According to PBEsol, the (001) face of powellite (calcium molybdenum oxide) (t<sub>film</sub> = 11.6 Å) has an electron affinity χ of 4.2 eV.
At the PBEsol level, a V<sub>O</sub><sup>0</sup> center in TiGeO<sub>4</sub> in I4<sub>1</sub>/a (24-site supercell) shows a maximum host-atom displacement Δr<sub>max</sub> of 0.373 Å.
At the rigid-ion Morse (force field) level, TiMg<sub>2</sub>GeO<sub>6</sub> in R3 shows a v<sub>t</sub> (polycrystal) of 4.437 km s⁻¹ and a Debye temperature (elastic) of 678.7 K.
At the PBE level, a Sn<sub>In</sub> center in ordered In<sub>0.5</sub>Al<sub>0.5</sub>As<sub>0.5</sub>Sb<sub>0.5</sub> in R3m (1 of 7 replaced) shows a substitution energy E<sub>sub</sub> of 0.8 eV.
According to PBE+D3(BJ), a neutral S interstitial in WMoS2Se2 in P-6m2 (24-atom cell) has a calculated maximum bandgap in the neighbourhood of the Fermi energy of 0.371 eV and a calculated occupied-unoccupied gap of 0.371 eV. In the lab, WMoS2Se2 (alloy, P63/mmc) shows an optical gap of 1.74 eV (nanostructure, UV-Vis absorbance).
According to SCAN, ordered In<sub>0.25</sub>Ga<sub>0.375</sub>Sc<sub>0.375</sub>N in Pm has a calculated VBM–CBM gap of 1.6 eV.
At the LDA level, TiSnSe4 in P2/m shows a density of states within about 0.2 eV of the Fermi energy of 0.313 states/eV per atom.
According to r²SCAN, a neutral Si vacancy (next to 2 Si and 2 Sn) in SnSi3 in P-4m2 (32-atom cell) (remark: doubtful: the moment doesn't fit the electron count, so bands are partly filled on this k-mesh) has a total magnetic moment per cell of 1.154 μB and a max. atomic spin moment m<sub>s</sub> of 0.137 μB.
At the PBE level, the (010) face of FeB-type NiY (t<sub>film</sub> = 8.2 Å) shows a density of states within about 0.2 eV of the Fermi energy of 0.767 states/eV per atom.
At the HSE06 level, the (11-20) surface of In3As2Sb in P3m1 (8.8 Å film) shows an electron affinity χ of 3.8 eV.
According to revPBE+D3(BJ), Cs2Li2Br3Cl in P4mm has an average volume per atom of 33 Å^3/atom.
At the MACE-MPA-0 (machine-learned potential) level, RuIrCu6Al8 in Cmmm shows a B<sub>0</sub> of 145 GPa.
At the PBEsol level, a V<sub>Hg</sub><sup>0</sup> center in Hg<sub>2</sub>K in Imma (24-site supercell) shows a density of states within about 0.4 eV of the Fermi energy of 0.448 states/eV per atom.
At the LDA level, the (11-20) face of B<sub>2</sub>NP in R3m (t<sub>film</sub> = 7.2 Å) shows an E<sub>vac</sub> − E<sub>VBM</sub> of 5.2 eV.
According to PBE+D3(BJ), the (11-20) face of rhombohedral perovskite AlBiO<sub>3</sub> (t<sub>film</sub> = 5.4 Å) has an E<sub>vac</sub> − E<sub>VBM</sub> of 5.1 eV.
At the PBE level, the (110) face of MnSb<sub>4</sub> in C2/m (t<sub>film</sub> = 7.9 Å) shows an average nearest-neighbour interatomic distance of 2.698 Å, a film thickness (nucleus to nucleus) of 7.279 Å and a shortest nearest-neighbor distance of 2.682 Å.
According to optB88-vdW, an In<sub>W</sub> center in WNbSe<sub>2</sub>Te<sub>2</sub> in P-6m2 (1 of 4 replaced) (remark: doubtful: it includes the strain energy of another functional's geometry) has a substitution energy E<sub>sub</sub> of 2.5 eV.
According to MACE-MPA-0+D3(BJ) (machine-learned potential), a neutral vacant hafnium site (Va$_\text{Hf}$) (10-fold site) in Hf$_{2}$CoAuSn$_{2}$ in R3m, rhombohedral (24-atom supercell, referenced to the pure elements) has a formation energy E<sub>f</sub> of 3.1 eV.
At the LDA level, rock-salt gadolinium(III) nitride shows an average volume per atom of 15 Å^3/atom. In the lab, GdN (Fm-3m) shows a volume of 15.62 Å³/atom (diffraction).
At the PBEsol level, a H<sub>i</sub><sup>0</sup> center in ordered Ge<sub>0.125</sub>Si<sub>0.875</sub> in Pm (32-site supercell) shows a maximum host-atom displacement Δr<sub>max</sub> of 0.486 Å.
At the LDA level, AgCo in P-6m2 shows a B<sub>0</sub> of 177 GPa.
According to PBE, the (100) face of NiPdGeSi in Pmn2<sub>1</sub> (t<sub>film</sub> = 5.2 Å) has an average nearest-neighbour interatomic distance of 2.336 Å, a film thickness (nucleus to nucleus) of 3.448 Å and a shortest nearest-neighbor distance of 2.264 Å.
According to PBEsol, the (110) face of CdAgLi<sub>2</sub> in F-43m (t<sub>film</sub> = 6.9 Å) (remark: doubtful) has a density of states within about 0.2 eV of the Fermi energy of 0.461 states/eV per atom.
According to r2SCAN+D3(BJ), zirconium(IV) bromide in P2/c has a lattice parameter along the a axis of 6.702 Å, a lattice parameter b of 7.803 Å, a c lattice constant of 6.565 Å, a density ρ of 4.198 g/cm³, an average nearest-neighbour interatomic distance of 2.550 Å and a β angle of the conventional unit cell of 108.8 deg. In experiments on ZrBr4 (cubic, Pa-3), the density is 3.98 g/cm³ (298 K).
At the PBE+D3 level, a neutral Mg vacancy in MgCd2SeTe2 in P3m1 (24-atom cell) shows a calculated maximum bandgap in the neighbourhood of the Fermi energy of 1.192 eV and a calculated occupied-unoccupied gap of 0.000 eV.
At the r²SCAN level, the (101) surface of LaRu2P2 in I4/mmm (3.8 Å film) shows a density of states within about 0.2 eV of the Fermi energy of 0.985 states/eV per atom.
At the PBEsol level, the (001) face of GaPd<sub>2</sub> in Pnma (t<sub>film</sub> = 3.9 Å) shows an average nearest-neighbour interatomic distance of 2.504 Å, a film thickness (nucleus to nucleus) of 2.739 Å and a shortest nearest-neighbor distance of 2.430 Å.
At the PBE level, Ag2In2SeS3 in C2 shows a mixing energy relative to AgInSe<sub>2</sub> and AgInS<sub>2</sub> in the I-42d structure of 2.514 meV/atom.
According to LDA, ordered Cd<sub>0.2</sub>Hg<sub>0.4</sub>Zn<sub>0.4</sub>Te in Cm has a shortest nearest-neighbor distance of 2.598 Å.
At the SevenNet-l3i5 (machine-learned potential) level, CuAgO<sub>4</sub> in Imma (remark: doubtful: it relaxed to a cell whose proportions differ from the given one's by over 8%) shows a lowest optical phonon frequency at Γ (imaginary shown as negative) of -70.68 cm⁻¹.
According to PBE, the (010) face of AlGa<sub>2</sub>P<sub>3</sub> in Imm2 (t<sub>film</sub> = 17.5 Å) has an electron affinity χ of 4.3 eV.
According to SevenNet-0 (machine-learned potential), ordered Al<sub>0.5</sub>Ga<sub>1.5</sub>O<sub>3</sub> in Cm has an average volume per atom of 11 Å^3/atom.